formula; space group; system; experimental value; method; remark; result
Ba2MgP2; Cmc21; -; -; r2SCAN; without LO-TO splitting; highest Γ-point phonon frequency 283 1/cm
Mg₂Cd₃SeTe₄; No. 119; under 4 GPa pressure; -; M06-SX; -; calculated band gap 2.28 eV
Gd₂Si₂O₇; No. 12; under 5 GPa pressure; -; r2SCAN; -; net magnetic moment μ 1.27 μB per atom
W₆NbTa; No. 123; -; -; r2SCAN; -; atomic volume 16.3 Å3/atom
BiIn; No. 129; +2.4% isotropic strain within the (001) plane; unstrained BiIn (P4/nmm): volume 29.88 Å³/atom (diffraction); HSE06; -; atomic volume 31.0 Å3/atom
Bi₂ZrHf₃P₂; No. 156; -; -; PET-OMAD-S (machine-learned potential); -; atomic volume 20.9 Å3/atom
AgSrSi; No. 194; fixed SrCuSi cell; -; HSE06; -; frequency of the lowest Γ-point optical mode (negative values denote imaginary frequencies) 73.93 1/cm
CoMgB; No. 129; -; -; AM05; doubtful: it includes the strain energy of another functional's geometry; ΔEf -0.25 eV per atom
GeSi₈C; No. 160; +1.5% isotropic strain within the (101̄0) plane; -; HSE06; -; "ΔE vs. the undeformed cell 5.690 meV atom⁻¹; average in-plane stress (tensile positive) 3.303 GPa"
TaVCSe₂; No. 156; -; -; r2SCAN+rVV10; -; atomic volume 16.1 Å3/atom
HfSi₂GeO₈; No. 65; -; -; SCAN+rVV10; doubtful: it includes the strain energy of another functional's geometry; ΔEf -2.83 eV per atom
GaCdSbS; No. 160; -2.4% (112̄0) biaxial strain, out-of-plane dimension fixed; -; PET-MAD-S 1.6 (machine-learned potential); -; "ΔE vs. the undeformed cell 12.45 meV atom⁻¹; average in-plane stress (tensile positive) -3.239 GPa"
Al₂GaCo₃; No. 123; -; -; HSEsol; -; atomic volume 10.9 Å3/atom
SnAg₇; No. 225; -; -; r2SCAN; -; density of states within about 0.2 eV of the Fermi energy 0.239 states/eV per atom
AlBN₂; No. 115; [100], [001] shear strain component = +1.5%; -; RS-DDH; -; calculated minimum vertical band gap 4.805 eV
CaBiAsO6; P312; +1% biaxial strain in the (11-20) plane; -; PBEsol; -; calculated minimum vertical band gap 1.866 eV
delta-AuSn; P63/mmc; +3% uniaxial strain along [1-100]; unstrained AuSn (B8_1, P63/mmc): band gap 0 eV (a metal, no gap); PBEsol+SOC; -; calculated band gap 0.00 eV
AgAuY; No. 63; -; -; PET-OMat-S (machine-learned potential); -; frequency of the lowest Γ-point optical mode (negative values denote imaginary frequencies) 54.19 1/cm
YGaAl3N5; Imm2; +1% biaxial strain in the (100) plane; -; r2SCAN+D3(BJ); -; "ε∞ (isotropic average) 5.193; polarization-averaged long-wavelength refractive index 2.279"
Ga₃ZrHf₂; No. 65; -; -; rMS-RPBEl; -; density of states within about 0.2 eV of the Fermi energy 0.650 states/eV per atom
N2S3O2; C2/c; at 6 GPa; -; PET-OMat-S+D3(BJ) (machine-learned potential); -; frequency of the lowest Γ-point optical mode (negative values denote imaginary frequencies) 47.16 1/cm
PdFr₂H₆; No. 225; under 4 GPa pressure; -; r2SCAN; -; atomic volume 17.6 Å3/atom
SnTiNb₂S₈; No. 2; under uniaxial strain of +3% in the [001] direction; -; r2SCAN+D3(BJ); -; "density of states within about 0.4 eV of the Fermi energy 0.414 states/eV per atom; ΔE vs. the undeformed cell 6.888 meV atom⁻¹; uniaxial tensile stress (negative in compression) 3.514 GPa"
ZnIr₂Zr; No. 123; -; -; r2SCAN; -; "density of states within about 0.2 eV of the Fermi energy 0.218 states/eV per atom; orientationally averaged unscreened plasma frequency 4.071 eV; in-plane Drude plasma frequency 3.819 eV; Drude ħω_p (c-axis component) 4.532 eV; ρ0λ averaged over transport directions 21.47 10⁻¹⁶ Ω m²; ρλ figure of merit for basal-plane transport 24.48 10⁻¹⁶ Ω m²"
beta-TiAl₂O₅; -; -; thermal conductivity 2 W/(m K) (tialite, ceramic, sintered at 1500 C, density only 2.9-3.0 g/cm3); PET-MAD-S 1.6+D3(BJ) (machine-learned potential); -; "Tr(κL)/3 at 300 K 14.22 W/m·K; average κL at 300 K (isotopically pure) 14.27 W/m·K"
ZnPtTiMg; No. 216; -; -; PET-OMat-S (machine-learned potential); -; ΔEf -0.59 eV per atom
K2TiH6; P-62m; -; -; PBEsol; -; atomic volume 11.1 Å3/atom
Hg₂SSe; No. 122; -; -; PBEsol; without LO-TO splitting; highest Γ-point phonon frequency 262 1/cm
ZnSrCs₂I₂Br₄; No. 139; -; -; r2SCAN; -; hole conductivity effective mass (directional harmonic mean) 1.176 m_0
SnRhHfLi; No. 216; -; -; vdW-DF3-opt1; -; atomic volume 16.3 Å3/atom
AlIn₂As₃; No. 156; -; -; PBEsol+SOC; doubtful: the gap is so narrow that the bands may be crossed or inverted; calculated minimum vertical band gap 0.018 eV
AlTaMoC; No. 186; -; -; PBEsol; -; "frequency of the lowest Γ-point optical mode (negative values denote imaginary frequencies) 69.65 1/cm; basal-plane resistivity due to electron-phonon scattering at 300 K 13.87 μΩ cm; phonon resistivity ρph parallel to c at T = 300 K 47.20 μΩ cm; dimensionless electron–phonon coupling λel-ph 0.351; mean free path le of conduction electrons at 300 K 7.704 nm"